First-principles data

Formula; Symmetry; System; Functional; Result; measured
orthorhombic TiGaSb; Fdd2; -; DFT (PBEsol); "a-axis lattice constant 5.259 Å; length of lattice vector b 9.201 Å; length of lattice vector c 8.907 Å; theoretical density 7.378 g/cm³; avg. NN distance rNN 2.731 Å; closest atom–atom distance 2.720 Å"; -
tetragonal LuVS4; I4_1/amd; -; r2SCAN meta-GGA; "a-axis lattice constant 8.793 Å; length of lattice vector c 7.188 Å; theoretical density 4.232 g/cm³; avg. NN distance rNN 2.235 Å; average distance between V and its 4 nearest neighbours 2.129 Å"; -
marcasite-type NiSb2; -; -; DFT (PBE); "a-axis lattice constant 5.235 Å; length of lattice vector b 6.365 Å; length of lattice vector c 3.887 Å"; a = 5.184, b = 6.318, c = 3.481 Å (diffraction, on the paper's own axes)
rhombohedral Ag2Al5; R-3m; -; DFT (PBEsol); "a-axis lattice constant 2.885 Å; length of lattice vector c 47.37 Å"; -
orthorhombic BaAl2Si2; Pnma; -; DFT (PBE); "a-axis lattice constant 10.14 Å; length of lattice vector b 4.261 Å; length of lattice vector c 10.94 Å; theoretical density 3.478 g/cm³; avg. NN distance rNN 2.690 Å; closest atom–atom distance 2.524 Å"; a = 10.074, b = 4.226, c = 10.865 Å (10 K, diffraction, on the paper's own axes)
MoO3-II; P21/m; F substituting for O (site 2 of 3), 4.17% F; r2SCAN+rVV10; "a-axis lattice constant 3.736 Å; length of lattice vector b 3.760 Å; length of lattice vector c 7.277 Å; mean dopant-site bond length (CN = 2) 2.042 Å; ΔV_atom/V_atom -0.270 %"; -
monoclinic Hf2ZrS6; C2/m; -; PBE+D3(BJ); "a-axis lattice constant 13.07 Å; length of lattice vector b 3.611 Å; length of lattice vector c 8.491 Å; theoretical density 5.469 g/cm³; avg. NN distance rNN 2.537 Å; β (conventional cell) 104.0 degrees"; -
orthorhombic YScInN3; Imm2; Zn_{In} defect, sublattice concentration 1/5; DFT (PBE); "a-axis lattice constant 3.347 Å; length of lattice vector b 4.711 Å; length of lattice vector c 9.929 Å; mean dopant-site bond length (CN = 6) 2.412 Å; ΔV_atom/V_atom -0.735 %"; -
monoclinic Mo4S7Se; Cm; Cl_{S} defect (site 2 of 7), doped with 14.3% chlorine; PBE+D3(BJ); "a-axis lattice constant 25.36 Å; length of lattice vector b 3.161 Å; length of lattice vector c 5.449 Å; mean dopant-site bond length (CN = 3) 2.526 Å; ΔV_atom/V_atom 0.854 %"; -
trigonal In2NAs; P3m1; -; DFT (PBEsol); "a-axis lattice constant 3.860 Å; length of lattice vector c 6.577 Å; theoretical density 6.232 g/cm³; avg. NN distance rNN 2.289 Å; closest atom–atom distance 2.160 Å"; -
tetragonal GeSi2C2Sn; I-4m2; Bi_{Sn} defect, sublattice concentration 1/5; DFT (PBE); "a-axis lattice constant 3.547 Å; length of lattice vector c 15.30 Å; mean dopant-site bond length (CN = 4) 2.300 Å; ΔV_atom/V_atom 1.462 %"; -
triclinic WMo3S8; P1; Sc_{Mo} defect (site 2 of 3), sublattice concentration 1/12; PBE+D3(BJ); "a-axis lattice constant 3.184 Å; length of lattice vector b 5.515 Å; length of lattice vector c 12.01 Å; mean dopant-site bond length (CN = 6) 2.494 Å; ΔV_atom/V_atom 0.604 %"; -